Q: What does DD-r2SCANH with spin-orbit coupling give for CsPO3 [P21, #4]?
A: The excess of the least direct gap over the band gap by DD-r2SCANH is 0.17 eV.

Task: estimate the r2SCAN meta-GGA result for SrEuU2O8 [R-3m, #166].
Answer: formation energy -3.50 eV/atom

Task: estimate the a Pourbaix diagram (r2SCAN+U, with tabulated energies of ions and oxides) result for MnO2 [P2/m, #10] (pH: 7).
Answer: driving force to decompose in water at pH 7 and 1.23 V 0.00 eV per atom, share of its atoms other than O and H that dissolve or leave as gas at pH 7 and 1.23 V 0.0 % and volume of the solids with oxygen that it turns into at pH 7 and 1.23 V, over its own 0.0

Task: estimate the r2SCAN+rVV10 result for RbLuMgSe3 [Cmcm].
Answer: calculated least direct gap 2.96 eV

Q: What does r2SCAN meta-GGA give for V3Mo3Ge2 [R32, #155]?
A: The formation energy is -0.36 eV/atom.

Q: What does r2SCAN+rVV10 give for CsNa2Sb [Fm-3m, #225]?
A: The density is 3.90 g/cm³, the energy above competing phases is 38 meV/atom and the cohesive energy is 1.99 eV/atom.

Task: estimate the r2SCAN meta-GGA result for ZrIrP [P-6m2, #187].
Answer: volume 16.6 Å³/atom

Task: estimate the r2SCAN meta-GGA result for Cs2PbCu4S4 [C2/m, #12].
Answer: net magnetic moment 0.00 μB/atom

Task: estimate the DD-RSH-CAM, with the vacuum from r2SCAN result for the Zr2N2Se(11-20) surface [P-3m1, #164] (against: water).
Answer: ionisation energy by DD-RSH-CAM 4.43 eV and electron affinity by DD-RSH-CAM 3.25 eV

Task: estimate the r2SCAN meta-GGA result for CrU2N3 [Immm, #71].
Answer: calculated band gap 0.00 eV

Q: What does r2SCAN+U give for orthorhombic Fe2Mo3O12?
A: The formation energy is -1.85 eV/atom.
Measurements on Fe2Mo3O12 (P21/c) find a formation enthalpy of -702 kcal/mol (298 K).

Task: estimate the HSE06 hybrid DFT result for Sr2LuBiO6 [P21/c].
Answer: calculated least direct gap 3.90 eV

Q: What does HSE06 with spin-orbit coupling give for RbAuBr4 [P21/c, #14]?
A: The excess of the least direct gap over the band gap by HSE06 with spin-orbit coupling is 0.06 eV and the narrowing of HSE06's band gap by spin-orbit coupling is 0.05 eV.

Q: What does r2SCAN meta-GGA give for Ca2YFe2N5 [Immm, #71]?
A: The net magnetic moment is 0.00 μB/atom.

Q: What does r2SCAN meta-GGA give for Mg2Ni6BH [Fm-3m, #225]?
A: The volume is 10.3 Å³/atom.

Task: estimate the DD-RSH-CAM with spin-orbit coupling result for HfSiO4 [I41/amd].
Answer: calculated band gap 8.94 eV
In experiments on HfSiO4 (amorphous), the band gap is 6.0 eV.

Q: What does r2SCAN meta-GGA give for Rb2Li2GeO4 [P-1, #2]?
A: The volume is 15.0 Å³/atom.

Q: What does r2SCAN+U give for Ba2Bi2NiO6 [Ccc2]?
A: The volume is 18.3 Å³/atom.

Q: What does r2SCAN+rVV10 give for CsCl-type SrTe?
A: The formation energy is -1.79 eV/atom.

Task: estimate the r2SCAN meta-GGA result for Ba13Ni2In4 [C2, #5].
Answer: volume 49.5 Å³/atom

Task: estimate the r2SCAN meta-GGA result for ThTeSe [P213].
Answer: formation energy -1.67 eV/atom

Q: What does r2SCAN+rVV10 give for hexagonal antiperovskite LiBa3N?
A: The largest atomic moment is 0.11 μB, the magnetisation is 0.03 T, the size of the spin polarisation at Fermi level is 19 % and the lead of parallel spins over the best other order is 11 meV per magnetic atom.

Q: What does DFT (PBE) give for CrTiOCl7 [Fmm2, #42]?
A: The formation energy is -1.39 eV/atom.

Task: estimate the r2SCAN meta-GGA result for SrCu2Sn2 [I4/mmm].
Answer: volume 22.5 Å³/atom